Calculated properties

W5Ta (P4/mmm), biaxial ε∥ = -1%, (001) plane by PET-OMAD-S (machine-learned potential) => average volume per atom 16 Å³ per atom
Pd2AuIn (P4/mmm) by r²SCAN => N(E) within ~0.2 eV of EF 0.176 states/eV per atom, Fermi velocity averaged over the Fermi surface 6.248 10⁵ m/s, Voigt–Reuss–Hill shear modulus 56.58 GPa, E_VRH 151.3 GPa, elastic constant C11 211.6 GPa, elastic constant C12 118.4 GPa
CaMgAg3AuIn2 (R3m), R3m ordered phase, 50% dissimilar pairs by SevenNet-0 (machine-learned potential) => ΔHf -0.3 eV per atom
orthorhombic WB, biaxial ε∥ = +2.4%, (001) plane by PET-OMAD-S (machine-learned potential) => average volume per atom 11 Å³ per atom; vs lab value: unstrained WB (I41/amd): volume 10.27 Å³/atom (diffraction)
Y5ScPt3Pd3 (Imm2) by GGA-PBEsol => ΔHf -1.0 eV per atom
sphalerite-type CdSe by r2SCAN+D3(BJ) => bulk modulus B 54 GPa; vs lab value: CdSe (wurtzite, P63mc): bulk modulus 53 GPa
fcc Ar by r2SCAN+D3(BJ) => bulk modulus B 3 GPa; vs lab value: bulk modulus 2.67 GPa (fcc, low temperature)
CoPt2Ni5 (I4/mmm) by GGA-PBEsol => magnetic moment 0.7 μ_B/atom
AuAg (P2_1/m), cell parameters taken from AuIn by BLYP => calculated bandgap energy 0.0 eV
Ti2Ag5 (R-3m) by GGA-PBEsol => N(E) within ~0.2 eV of EF 0.576 states/eV per atom
ZnGa3 (P4/mmm), uniaxial strain ε = +0.5% along [110] by WC => N(E) within ~0.2 eV of EF 0.401 states/eV per atom, Fermi velocity averaged over the Fermi surface 11.69 10⁵ m/s
Hf2VSi2 (P4/mbm) by OFR2 => average volume per atom 16 Å³ per atom